Q: What does LDA give for PdCu4 intermetallic in I4/m?
A: The density of states N(E) averaged over approximately E_F ± 0.2 eV is 0.313 states/eV per atom.

Q: What does optPBE-vdW give for NiPtAl2 intermetallic in P4/mmm (at the lattice parameters of RuPtAl2)?
A: The density of states N(E) averaged over approximately E_F ± 0.2 eV is 0.405 states/eV per atom, the average v_F is 7.092 10⁵ m/s and the maximum spin magnetic moment on a single atom is 0.000 μB.

Task: estimate the LDA result for zinc rhodium nickel carbide (ZnRh2NiC) in P4/mmm.
Answer: density of states N(E) averaged over approximately E_F ± 0.2 eV 0.266 states/eV per atom

Task: estimate the HSE12s result for SrIrGe2 in R-3m (+2.25% biaxial strain in the (0001) plane).
Answer: density of states N(E) averaged over approximately E_F ± 0.2 eV 0.593 states/eV per atom, average v_F 4.276 10⁵ m/s, E_strain 14.66 meV per atom and half-trace of the in-plane stress tensor (compression negative) 4.615 GPa

Task: estimate the HSE06 result for molybdenum mononitride in P63/mmc (-0.5% strain applied along the [0001] axis).
Answer: density of states N(E) averaged over approximately E_F ± 0.2 eV 0.280 states/eV per atom, E_strain 0.597 meV per atom and axial stress under uniaxial loading (tensile positive) -3.481 GPa

Task: estimate the PBEsol result for nickel palladium zinc arsenide (NiPdZn2As2) in P-4m2.
Answer: density of states N(E) averaged over approximately E_F ± 0.2 eV 0.345 states/eV per atom, Hill shear modulus 27.11 GPa, Young's modulus E in the Hill approximation 75.74 GPa, C11 161.2 GPa, C12 90.68 GPa and C13 111.8 GPa

Q: What does TASK give for Hf3TiRh2 in P4mm (-0.75% biaxial strain in the (001) plane)?
A: The density of states N(E) averaged over approximately E_F ± 0.2 eV is 0.582 states/eV per atom.

Task: estimate the r2SCAN result for WMo2Pt intermetallic in P42/mmc (at the lattice parameters of TiMo2Pt).
Answer: density of states N(E) averaged over approximately E_F ± 0.2 eV 0.896 states/eV per atom

Q: What does r2SCAN+rVV10 give for niobium silicide (NbSi) in Fm-3m?
A: The density of states N(E) averaged over approximately E_F ± 0.2 eV is 0.642 states/eV per atom and the average v_F is 5.808 10⁵ m/s.

Task: estimate the WC result for CaNi2AgZn2 intermetallic in P-3m1.
Answer: density of states N(E) averaged over approximately E_F ± 0.2 eV 0.506 states/eV per atom

Q: What does OFR2 give for GeSi7C2 in R3m?
A: The density of states N(E) averaged over approximately E_F ± 0.2 eV is 0.078 states/eV per atom.

Task: estimate the vdW-DF3-opt2 result for In4S3SeTe2 in R3m.
Answer: density of states N(E) averaged over approximately E_F ± 0.2 eV 0.182 states/eV per atom

Q: What does PBEsol give for LaCu4Zn2 intermetallic in I4/mmm?
A: The density of states N(E) averaged over approximately E_F ± 0.2 eV is 0.416 states/eV per atom, the Hill shear modulus is 43.62 GPa, the Young's modulus E in the Hill approximation is 115.1 GPa, the C11 is 180.6 GPa, the C12 is 81.55 GPa and the C13 is 60.00 GPa.

Q: What does PBEsol give for NiAuPb2 intermetallic in P-3m1?
A: The density of states N(E) averaged over approximately E_F ± 0.2 eV is 0.567 states/eV per atom and the average v_F is 6.760 10⁵ m/s.

Q: What does PBEsol give for MgZrCd intermetallic in P4/nmm?
A: The density of states N(E) averaged over approximately E_F ± 0.2 eV is 0.584 states/eV per atom, the Hill shear modulus is 35.87 GPa, the Young's modulus E in the Hill approximation is 91.38 GPa, the C11 is 117.8 GPa, the C12 is 31.52 GPa and the C13 is 55.09 GPa.

Task: estimate the AM05+U result for ytterbium manganese antimonide (YbMn2Sb2) in P-3m1 (remark: 4f moments left out).
Answer: density of states N(E) averaged over approximately E_F ± 0.2 eV 0.377 states/eV per atom and maximum spin magnetic moment on a single atom 3.636 μB
When it is measured, the ordered moment is 3.6 μB (for Mn, give or take 0.1, by neutron diffraction).

Q: What does PBEsol give for HfMnPt2 intermetallic in I4/mmm?
A: The density of states N(E) averaged over approximately E_F ± 0.2 eV is 0.654 states/eV per atom, the average v_F is 4.289 10⁵ m/s, the spin polarization around the Fermi energy is -48.59 %, the Hill shear modulus is 88.50 GPa, the Young's modulus E in the Hill approximation is 231.6 GPa and the C11 is 262.4 GPa.

Q: What does HISS give for alpha-titanium (-1.2% isotropic strain within the (10-10) plane)?
A: The density of states N(E) averaged over approximately E_F ± 0.2 eV is 0.509 states/eV per atom, the average v_F is 4.552 10⁵ m/s, the E_strain is 3.266 meV per atom and the half-trace of the in-plane stress tensor (compression negative) is -2.845 GPa.

Q: What does r2SCAN give for Ta3Mo5 in P-4m2?
A: The density of states N(E) averaged over approximately E_F ± 0.2 eV is 0.512 states/eV per atom.

Task: estimate the r2SCAN result for RuRh2Zn intermetallic in P4/mmm.
Answer: density of states N(E) averaged over approximately E_F ± 0.2 eV 0.631 states/eV per atom, average v_F 4.700 10⁵ m/s, isotropically averaged Drude plasma energy 5.903 eV, free-carrier plasma energy in the ab plane 6.410 eV, unscreened plasma frequency along c 4.728 eV and ρ_0λ averaged over transport directions 8.424 10⁻¹⁶ Ω m²

Q: What does r2SCAN give for Sn4GePb3 in Pmm2?
A: The density of states N(E) averaged over approximately E_F ± 0.2 eV is 0.176 states/eV per atom.

Task: estimate the HSE03 result for ruthenium palladium nickel germanide (RuPdNi2Ge2) in P4mm.
Answer: density of states N(E) averaged over approximately E_F ± 0.2 eV 0.378 states/eV per atom

Q: What does LDA give for indium aluminum antimonide (InAlSb2) in P4/mmm?
A: The density of states N(E) averaged over approximately E_F ± 0.2 eV is 0.619 states/eV per atom.

Q: What does PBEsol give for PtCu in Pm-3m?
A: The density of states N(E) averaged over approximately E_F ± 0.2 eV is 1.275 states/eV per atom and the average v_F is 2.962 10⁵ m/s.